Computed values

## Zn5YSb [P4/mmm]
DFT-HSE06 results
remark: without LO-TO splitting
ω_max(Γ): 188 cm-1

## GaZn2YMg [I-4m2]
MACE-MPA-0 (machine-learned potential) results
remark: without LO-TO splitting
ω_max(Γ): 255 cm-1

## iron digermanide [I4/mcm], +0.8% biaxial strain parallel to (110)
SevenNet-0 (machine-learned potential) results
remark: without LO-TO splitting
ω_max(Γ): 174 cm-1

## In7N2P4As [R3m], -2.25% uniaxial deformation along [11-20]
DFT-r2SCAN results
remark: without LO-TO splitting
ω_max(Γ): 517 cm-1

## ScAgTe2 [P-421m]
DFT-r2SCAN results
remark: without LO-TO splitting
ω_max(Γ): 196 cm-1

## B19 TiAu [Pmma], -1% biaxial strain in the (100) plane
PET-OMat-S (machine-learned potential) results
remark: without LO-TO splitting
ω_max(Γ): 203 cm-1

## chlorotrifluoromethane [Cmc21], at a pressure of 6 GPa
r2SCAN+D3(BJ) results
remark: without LO-TO splitting
ω_max(Γ): 1173 cm-1

## GaAl3P2Bi2 [R3m]
MACE-MPA-0 (machine-learned potential) results
remark: without LO-TO splitting
ω_max(Γ): 412 cm-1

## Zn6ScY [P4/mmm]
MACE-MPA-0 (machine-learned potential) results
remark: without LO-TO splitting
ω_max(Γ): 222 cm-1

## AlCsSe3 [Cc], +1.6% biaxial strain parallel to (001)
DFT-PBEsol results
remark: without LO-TO splitting
ω_max(Γ): 396 cm-1

## In3VO4Cl4 [Fmm2]
r2SCAN+D3(BJ) results
remark: without LO-TO splitting
ω_max(Γ): 653 cm-1

## GaPt2CaGe [I4mm]
PET-OMat-S (machine-learned potential) results
remark: without LO-TO splitting
ω_max(Γ): 249 cm-1

## GaNbO4 [C2/m], +1.5% biaxial strain in the (010) plane
PET-MAD-S 1.6 (machine-learned potential) results
remark: without LO-TO splitting
ω_max(Γ): 867 cm-1

## CoLaSr [Cmcm]
DFT-PBEsol results
remark: without LO-TO splitting
ω_max(Γ): 183 cm-1

## LiGaO2 [I-42d]
DFT-PBEsol results
remark: without LO-TO splitting
ω_max(Γ): 681 cm-1

## ZnAgSr2 [P4/mmm]
DFT-PBEsol results
remark: without LO-TO splitting
ω_max(Γ): 122 cm-1

## Li2TeF6 [P-31m]
DFT-PBEsol results
remark: without LO-TO splitting
ω_max(Γ): 511 cm-1

## Si6GeC5 [P31m]
DFT-r2SCAN results
remark: without LO-TO splitting
ω_max(Γ): 812 cm-1

## chalcopyrite cadmium germanium arsenide
DFT-PBEsol results
remark: without LO-TO splitting
ω_max(Γ): 259 cm-1
experiment: highest zone-centre phonon = 274 cm⁻¹ (at room temperature, by Raman scattering, on a slice of an ingot)

## WP4 [C2/c]
DFT-PBEsol results
remark: without LO-TO splitting
ω_max(Γ): 537 cm-1

## Ir5Ta [Cmmm], -0.75% biaxial strain parallel to (001)
DFT-PBEsol results
remark: without LO-TO splitting
ω_max(Γ): 214 cm-1

## ZnTa2O6 [C2/m], on the lattice of CdTa2O6
DFT-PBEsol results
remark: without LO-TO splitting
ω_max(Γ): 824 cm-1

## zinc telluride [P6422], +1.5% uniaxial deformation along [0001]
WC results
remark: without LO-TO splitting
ω_max(Γ): 197 cm-1
experiment: unstrained ZnTe (zinc blende, F-43m): highest zone-centre phonon = 177 cm⁻¹ (single crystal, 300 K, off-resonance Raman)

## Cu3Rh2 [I4/mmm]
PET-OMat-S (machine-learned potential) results
remark: without LO-TO splitting
ω_max(Γ): 242 cm-1